According to PBE, K4Th3O8 in C2/m, No. 12 has an average volume per atom of 20.3 Å^3/atom. At the HSEsol level, MgInCl3 in P6_3/mmc, No. 194 shows an average volume per atom of 24.8 Å^3/atom. According to r²SCAN+rVV10, LiCrVCl6 in R3, No. 146 has an average volume per atom of 20.8 Å^3/atom. According to r2SCAN, CdCrO3(SO4) in P-1, No. 2 has an average volume per atom of 17.5 Å^3/atom. According to PBE, calcium selenate (CaSeO4) in I4_1/a, No. 88 has an average volume per atom of 12.9 Å^3/atom. According to r2SCAN, MnCo2Zn2 in P4_12_12, No. 92 has an average volume per atom of 12.6 Å^3/atom. At the r2SCAN level, SrNiGe in Pnma, No. 62 shows an average volume per atom of 22.5 Å^3/atom. In the lab, it shows a volume of 22.71 Å³/atom (293 K, diffraction). At the HSE06 level, MgAl2Se4 in P3m1, No. 156 shows an average volume per atom of 23.8 Å^3/atom. According to r2SCAN, KMgZr2F11 in P1, No. 1 has an average volume per atom of 13.9 Å^3/atom. At the r²SCAN+rVV10 level, RbLuOF2 in P4/mmm shows an average volume per atom of 16.5 Å^3/atom. At the r2SCAN level, Cs2CuF4 in I4/mmm shows an average volume per atom of 18.9 Å^3/atom. According to r2SCAN, Ir2MnSb in I4/mmm has an average volume per atom of 15.5 Å^3/atom. According to r2SCAN, TiCuAl in Imma has an average volume per atom of 14.5 Å^3/atom. According to r2SCAN, K4FeTe3O12 in R3m, No. 160 has an average volume per atom of 14.2 Å^3/atom. At the r²SCAN+rVV10 level, AgAuS in C2/m shows an average volume per atom of 19.9 Å^3/atom. According to HSE06+D3, Ge2SeS in P2_1/m, No. 11 has an average volume per atom of 22.3 Å^3/atom.